Calculated properties

According to HSE06, Al4SbAs3 [No. 215] has a calculated least direct gap of 1.36 eV and a calculated band gap with spin-orbit coupling of 1.21 eV. At the HSE06 level, CaSi2S5 [No. 122] shows a calculated least direct gap of 3.51 eV. According to r2SCAN, against HSE06's band edges, an oxygen monovacancy in Ba4V2O8Te [No. 12] has a defect's donor level, below the conduction-band bottom of 1.71 eV and a defect's deepest level, from the nearer band edge of 0.89 eV. At the r²SCAN level, Y4Pd7Pt8 [P4/m] shows a net moment of 0.00 μB/atom. At the r²SCAN level, Sc2Zr3N4 [No. 164] shows a calculated band gap of 0.00 eV. According to r²SCAN, MgGe(BO3)2 [No. 148] has a shear modulus of 107 GPa and a Young's modulus of 265 GPa. According to HSE06, Na3VSe4 [No. 122] has a calculated least direct gap of 1.86 eV. According to r²SCAN, TiAlGe [No. 129] has a calculated band gap of 0.00 eV. At the r²SCAN level, Na2Pd3Pt3GeSi3 [No. 6] shows a calculated band gap of 0.00 eV. At the GGA-PBEsol level, TiSn3 [P42/mnm] shows a volume of 24.3 Å³/atom. At the r²SCAN level, YTh3C4 [R-3m] shows a bulk modulus of 135 GPa. At the r²SCAN level, the Ag7InP8N16 (112) surface [No. 81] (remark: may be polar) shows a surface energy of 1.17 J/m2. According to r2SCAN+rVV10, CsTi3O6 [No. 71] has a shear modulus of 35 GPa and a Young's modulus of 91 GPa. According to r2SCAN+rVV10, the PbSe (010) surface [No. 63] has an ionization energy of 4.56 eV. At the HSE06 level, TlInCl2 [P213] shows a calculated least direct gap of 2.84 eV. At the r²SCAN level, Tl3BiI6 [No. 14] shows an electronic permittivity by r2SCAN of 6.10. At the HSE06 level, SrBe(PO4)(OH) [No. 14] shows a volume of 11.5 Å³/atom. At the r²SCAN level, LaNiInH2 [No. 38] shows a shear modulus of 37 GPa and a Young's modulus of 96 GPa. At the r²SCAN level, ScAlN2 [No. 166] shows an energy of formation of -1.72 eV/atom. At the r2SCAN+rVV10 level, LiCa4GaAs2Te3 [No. 10] shows a bulk modulus of 45 GPa. At the r²SCAN level, Rb5AgP2 [No. 194] shows a net moment of 0.00 μB/atom. At the r²SCAN level, the orthorhombic perovskite NdVO3 (010) surface shows a surface energy of 1.47 J/m2. According to r²SCAN, the Cs2GeSe3 (11-1) surface [No. 12] has a surface energy of 0.13 J/m2. At the r2SCAN+U level, InWO4 [No. 65] shows a calculated least direct gap of 2.20 eV. According to r2SCAN+U, Mn6In2O9 [No. 162] has a calculated least direct gap of 1.37 eV. At the r2SCAN+U+rVV10 level, TiSb(PO4)3 [No. 148] shows an energy of formation of -2.45 eV/atom. At the r²SCAN level, CsAsSe2 [P21/c] shows a volume of 34.5 Å³/atom. When CsAsSe2 (Pbca) is measured, the volume is 34.04 Å³/atom (diffraction). At the r2SCAN+rVV10 level, In4SbAsP2 [No. 7] shows a density of 5.29 g/cm³, an energy above competing phases of 22 meV/atom and a cohesive energy of 3.24 eV/atom. At the G₀W₀@r2SCAN level, AgBO2 [Cc] (start: r²SCAN) shows a least direct gap by G0W0 from r2SCAN of 3.48 eV and an excess of the least direct gap over the band gap by G0W0 from r2SCAN of 0.07 eV. According to an optimally tuned hybrid (PBE-based, with a spin-orbit correction), YCuSe2 [No. 156] has a calculated excess of the least direct gap over the band gap, by the optimally tuned hybrid of 0.56 eV. According to r²SCAN, PdSn2 [No. 64] has a density of 8.72 g/cm³, an energy above competing phases of 7 meV/atom, a cohesive energy of 3.87 eV/atom and a states at Fermi level of 0.34 per eV per atom. According to r2SCANh, Li3ZrNbTe2O12 [No. 1] has a calculated band gap of 3.68 eV.